Computed values

Task: estimate the r2SCAN with independent particles and HSE06's gap, at 589 nm result for xenotime YPO4 [I41/amd] (gap: HSE06, wavelength: 589, thickness: 500).
Answer: refractive index at 589 nm, if that lies below the direct gap 1.74 and birefringence at 589 nm, if that lies below the direct gap 0.076

Q: What does DFT-HSE06 give for the indium vanadium oxide In₂V₂O₇ [Fd3̄m]?
A: The computed band gap is 1.94 eV.

Task: estimate the DFT-r2SCAN result for the calcium aluminum silicide Ca₂Al₃Si [R3̄m].
Answer: bulk modulus 66 GPa

Q: What does rev-vdW-DF2 give for elemental chlorine [Cmce]?
A: The volume is 25.8 Å³ per atom.
In the lab, it shows a volume of 27.89 Å³/atom (55 K, diffraction).

Task: estimate the r2SCAN+U+rVV10 result for the magnesium iron chromium oxide MgFeCrO₄ [Imma].
Answer: density 4.42 g/cm³ and energy above competing phases 22 meV/atom

Task: estimate the DFT-r2SCAN result for the calcium cobalt silicide CaCo₃Si₂ [Imma].
Answer: volume 13.6 Å³ per atom

Q: What does DFT-r2SCAN give for monoclinic double perovskite strontium yttrium niobate?
A: The volume is 14.1 Å³ per atom.
Measurements on it find a volume of 14.05 Å³/atom (293 K, diffraction).

Task: estimate the DFT-r2SCAN result for Au₄Sb₂O₅ [Pnna].
Answer: density 10.22 g/cm³, energy above competing phases 339 meV/atom and cohesive energy 3.56 eV/atom